IrPdGe₂Si₂ (space group R-3m)
functional: GGA-PBEsol
formation enthalpy: -0.3 eV per atom

lithium barium niobium oxide (Li₂BaNb₂O₇) (space group I4/mmm)
functional: LDA
remark: doubtful: it includes the strain energy of another functional's geometry
formation enthalpy: -3.0 eV per atom

Br (space group I4/mmm)
functional: rVV10
remark: doubtful
E − E(Cmce): 125.0 meV per atom

intermetallic Mo₄Au (space group Fmmm)
functional: GGA-PBEsol
density of states within about 0.2 eV of the Fermi energy: 0.633 states/eV per atom

intermetallic CoPtPd₂ (space group I-4m2)
functional: TM
magnetic moment: 0.7 μ_B/atom

zinc hafnium oxide (ZnHfO₃) (space group R3c)
functional: r²SCAN
formation enthalpy: -3.0 eV per atom

In3BN2P2 (space group P3m1)
functional: vdW-DF2
density of states within about 0.2 eV of the Fermi energy: 0.112 states/eV per atom

yttrium rhodium gallium germanide (YRh₂GaGe) (space group P4/nmm), lattice fixed to that of YRh₂GaSi
functional: AM05
density of states within about 0.2 eV of the Fermi energy: 0.611 states/eV per atom

CuMoO4 (space group C2/c)
functional: TASK
magnetic moment: 0.2 μ_B/atom

intermetallic Zr₂IrRu₃ (space group R-3m)
functional: N12
remark: doubtful: it includes the strain energy of another functional's geometry
formation enthalpy: -0.4 eV per atom

strontium indium germanide (SrIn₄Ge₃) (space group P4/mmm)
functional: SevenNet-0 (machine-learned potential)
VRH shear modulus G: 3.53 GPa
VRH Young's modulus: 10.29 GPa
elastic stiffness coefficient c11: 46.64 GPa
elastic stiffness coefficient c12: 31.52 GPa
elastic stiffness coefficient c13: 35.71 GPa
elastic stiffness coefficient c33: 55.17 GPa

intermetallic Cr₃Rh₇ (space group C2/m), lattice fixed to that of Cr₃Pt₇
functional: r²SCAN
remark: doubtful
magnetic moment: 0.6 μ_B/atom

GeBr₄ (space group I-42m)
functional: HSE06+D3
lattice parameter along the a axis: 5.987 angstrom
lattice parameter c: 10.88 angstrom
ρ_calc: 3.340 g/cm3
average distance from each atom to its closest neighbor: 2.277 angstrom
minimum first-shell distance around Br: 2.277 angstrom
distance from Br to its farthest first-shell neighbor: 2.277 angstrom

lead zinc selenide (PbZn₄Se₅) (space group I-4m2)
functional: TASK
average electron effective mass: 0.65 m_0

chromium niobium fluoride (CrNbF₆) (space group P4/mmm), ferromagnetic
functional: GGA-PBEsol
cell volume per atom: 16 Å³/atom
experiment: CrNbF6 (I4/mmm): volume = 16.22 Å³/atom (293 K, diffraction)

ruthenium molybdenum silicide (RuMo₂Si₂) (space group C2/m)
functional: PET-OMat-S (machine-learned potential)
cell volume per atom: 14 Å³/atom

Ag₄ScGaB₂S₈ (space group C2)
functional: MACE-MPA-0 (machine-learned potential)
VRH shear modulus G: 17.50 GPa
VRH Young's modulus: 48.24 GPa
ν (Hill average): 0.378
longitudinal sound velocity vl (polycrystalline): 4.553 km/s
polycrystalline shear wave velocity: 2.016 km/s
Debye temperature from elastic wave velocities: 250.1 K

WCo2Al3 (space group P4/mmm)
functional: SevenNet-0 (machine-learned potential)
remark: doubtful: it relaxed to a cell whose proportions differ from the given one's by over 8%
elastic stiffness coefficient c44: 97.51 GPa
ν (Hill average): 0.375
longitudinal sound velocity vl (polycrystalline): 5.890 km/s
polycrystalline shear wave velocity: 2.631 km/s
Debye temperature from elastic wave velocities: 376.0 K

manganese iron cobalt germanide (MnFe₅CoGe) (space group P2/m), ordered P2/m structure with 29% unlike-atom pairs
functional: HSE
remark: doubtful: it includes the strain energy of another functional's geometry
configurational energy (Pm ordering taken as zero): 52.06 meV per atom

intermetallic LiYbSn (space group P-6m2)
functional: r2SCAN-L
remark: doubtful: it includes the strain energy of another functional's geometry
formation enthalpy: -0.6 eV per atom

Ga₂Al₃BAs₆ (space group Cm), -1.2% equibiaxial strain in (010)
functional: PET-OMAD-S (machine-learned potential)
strain energy per atom: 3.003 meV per atom
average in-plane stress (σxx + σyy)/2 (tensile > 0): -1.909 GPa

hafnium zirconium molybdenum oxide (HfZrMo₄O₁₆) (space group C2), at p = 10 GPa
functional: GLLB-SC
average electron effective mass: 2.84 m_0

La₂Zr₂O₇ pyrochlore, -1% equibiaxial strain in (001)
functional: r²SCAN
strain energy per atom: 2.752 meV per atom
average in-plane stress (σxx + σyy)/2 (tensile > 0): -3.105 GPa

alpha-B (space group R-3m)
functional: LDA
direction-averaged hole mass mh (harmonic mean): 0.295 m_0
experiment: B (β-rhombohedral, R-3m): hole mass = 1.8 m_e